DFT results

crystal, symmetry, system, theory, remark, result, experimental value
Rb3FeO4, I4/mmm, -, DFT-HSE06, -, theoretical density 3.853 g/cm3; mean nearest-neighbour (NN) spacing 2.219 angstrom; lattice parameter a 6.470 angstrom; length of lattice vector c 7.746 angstrom; Rb-site bond distance averaged over the first neighbor shell 2.993 angstrom, -
Ir4Pt5, I4/mmm, -, DFT-PBEsol, -, theoretical density 22.12 g/cm3; mean nearest-neighbour (NN) spacing 2.720 angstrom; lattice parameter a 8.232 angstrom; length of lattice vector c 3.866 angstrom; avg. NN distance at the Ir site (12 neighbors) 2.736 angstrom, -
rhombohedral Ga7PAs6, R3m, -, DFT-r2SCAN, -, theoretical density 5.135 g/cm3; mean nearest-neighbour (NN) spacing 2.431 angstrom; lattice parameter a 3.985 angstrom; length of lattice vector c 68.31 angstrom; avg. NN distance at the Ga site (4 neighbors) 2.440 angstrom, -
Zn2GeAs3, Cm, -, DFT-r2SCAN, -, theoretical density 5.314 g/cm3; mean nearest-neighbour (NN) spacing 2.429 angstrom; lattice parameter a 6.981 angstrom; unit-cell edge length b 12.06 angstrom; length of lattice vector c 3.778 angstrom; lattice parameter β (conventional cell) 122.7 degrees, -
monoclinic Y6ScBN8, P2/m, -, DFT-r2SCAN, -, theoretical density 5.442 g/cm3; mean nearest-neighbour (NN) spacing 2.282 angstrom; lattice parameter a 5.997 angstrom; unit-cell edge length b 3.282 angstrom; length of lattice vector c 10.97 angstrom; lattice parameter β (conventional cell) 97.86 degrees, -
Sc2TeSe, R3m, R3m order with 55% unlike pairs, DFT-r2SCAN, -, theoretical density 5.369 g/cm3; mean nearest-neighbour (NN) spacing 2.765 angstrom; lattice parameter a 7.832 angstrom; length of lattice vector c 20.71 angstrom, -
orthorhombic FeSnPb, Ima2, -, DFT-PBEsol, -, theoretical density 10.75 g/cm3; mean nearest-neighbour (NN) spacing 2.759 angstrom; lattice parameter a 5.356 angstrom; unit-cell edge length b 6.642 angstrom; length of lattice vector c 6.632 angstrom; avg. NN distance at the Fe site (10 neighbors) 2.794 angstrom, -
Rh2Ga2Sn, P-3m1, -, DFT-r2SCAN, -, theoretical density 9.107 g/cm3; mean nearest-neighbour (NN) spacing 2.506 angstrom; lattice parameter a 4.362 angstrom; length of lattice vector c 5.135 angstrom; avg. NN distance at the Ga site (11 neighbors) 2.854 angstrom, -
monoclinic TiWIrCu, Pm, -, DFT-r2SCAN, -, theoretical density 13.97 g/cm3; mean nearest-neighbour (NN) spacing 2.614 angstrom; lattice parameter a 5.759 angstrom; unit-cell edge length b 3.402 angstrom; length of lattice vector c 5.916 angstrom; lattice parameter β (conventional cell) 90.45 degrees, -
face-centered cubic Ta, -, -, DFT-r2SCAN, -, theoretical density 16.14 g/cm3; mean nearest-neighbour (NN) spacing 2.975 angstrom; lattice parameter a 4.207 angstrom; min. NN distance for Ta 2.975 angstrom, Ta (Im-3m): density 16.65 g/cm³ (initial density of shock-compression samples)
NaCl-type SrO, -, -, r2SCAN+rVV10, -, theoretical density 5.032 g/cm3; mean nearest-neighbour (NN) spacing 2.576 angstrom; lattice parameter a 5.152 angstrom; avg. NN distance at the Sr site (3 neighbors) 2.576 angstrom, "density 5.1 g/cm³ (rock-salt), a = 5.16 Å (powder, X-ray diffraction)"
LiTiPtGa, P42/mmc, -, DFT-r2SCAN, -, theoretical density 9.180 g/cm3; mean nearest-neighbour (NN) spacing 2.706 angstrom, -
trigonal Zn3SiGe2C3S3, P31m, "ordered, space group P31m, 33% unlike pairs", DFT-r2SCAN, -, theoretical density 4.714 g/cm3; mean nearest-neighbour (NN) spacing 2.070 angstrom; lattice parameter a 5.842 angstrom; length of lattice vector c 11.96 angstrom, -
tetragonal BePb3S4, I-42m, -, DFT-r2SCAN, -, theoretical density 5.472 g/cm3; mean nearest-neighbour (NN) spacing 2.418 angstrom; lattice parameter a 6.204 angstrom; length of lattice vector c 11.97 angstrom; avg. NN distance at the Pb site (4 neighbors) 2.863 angstrom, -
trigonal Zr4S4Se3Te, P3m1, -, r2SCAN+D3(BJ), -, theoretical density 4.806 g/cm3; mean nearest-neighbour (NN) spacing 2.632 angstrom; lattice parameter a 3.745 angstrom; length of lattice vector c 24.40 angstrom; avg. NN distance at the Zr site (6 neighbors) 2.653 angstrom, -
trigonal CdZnO2, P3m1, -, DFT-PBEsol, -, theoretical density 6.244 g/cm3; mean nearest-neighbour (NN) spacing 2.033 angstrom; lattice parameter a 3.383 angstrom; length of lattice vector c 16.89 angstrom; avg. NN distance at the O site (4 neighbors) 2.090 angstrom, -
monoclinic Sr2Ca2Sn3GeN4, Pm, -, DFT-PBEsol, -, theoretical density 5.446 g/cm3; mean nearest-neighbour (NN) spacing 2.135 angstrom; lattice parameter a 7.683 angstrom; unit-cell edge length b 3.815 angstrom; length of lattice vector c 7.699 angstrom; lattice parameter β (conventional cell) 90.04 degrees, -
monoclinic La4SnTe4, C2/m, -, DFT-r2SCAN, -, theoretical density 5.559 g/cm3; mean nearest-neighbour (NN) spacing 3.235 angstrom; lattice parameter a 15.47 angstrom; unit-cell edge length b 4.643 angstrom; length of lattice vector c 11.41 angstrom; lattice parameter β (conventional cell) 120.3 degrees, -
orthorhombic CsCaClBr2, Cmcm, -, DFT-PBEsol, -, theoretical density 3.659 g/cm3; mean nearest-neighbour (NN) spacing 2.941 angstrom; lattice parameter a 4.291 angstrom; unit-cell edge length b 15.02 angstrom; length of lattice vector c 10.37 angstrom; avg. NN distance at the Cs site (8 neighbors) 3.564 angstrom, -
orthorhombic NaAgTe, Cmme, -, DFT-PBEsol, -, theoretical density 4.676 g/cm3; mean nearest-neighbour (NN) spacing 2.799 angstrom; lattice parameter a 7.795 angstrom; unit-cell edge length b 9.478 angstrom; length of lattice vector c 4.969 angstrom; avg. NN distance at the Te site (2 neighbors) 2.622 angstrom, -
tetragonal HfV2In, P4/mmm, -, DFT-r2SCAN, not the ground state; doubtful, theoretical density 9.556 g/cm3; mean nearest-neighbour (NN) spacing 2.840 angstrom; lattice parameter a 4.308 angstrom; length of lattice vector c 3.701 angstrom; avg. NN distance at the V site (12 neighbors) 2.908 angstrom, -
orthorhombic NiRuCu3, Imm2, -, DFT-r2SCAN, -, theoretical density 9.915 g/cm3; mean nearest-neighbour (NN) spacing 2.504 angstrom; lattice parameter a 2.525 angstrom; unit-cell edge length b 3.639 angstrom; length of lattice vector c 12.77 angstrom; avg. NN distance at the Ru site (12 neighbors) 2.564 angstrom, -
triclinic MgCdMn4S2Se4, P1, -, DFT-PBEsol, not the ground state, theoretical density 4.217 g/cm3; mean nearest-neighbour (NN) spacing 2.452 angstrom; lattice parameter a 7.075 angstrom; unit-cell edge length b 7.075 angstrom; length of lattice vector c 7.077 angstrom; avg. NN distance at the Mn site (4 neighbors) 2.474 angstrom, -
monoclinic MgLaIrGe2, C2, -, DFT-r2SCAN, -, theoretical density 8.300 g/cm3; mean nearest-neighbour (NN) spacing 2.662 angstrom; lattice parameter a 6.005 angstrom; unit-cell edge length b 18.12 angstrom; length of lattice vector c 6.247 angstrom; lattice parameter β (conventional cell) 117.9 degrees, -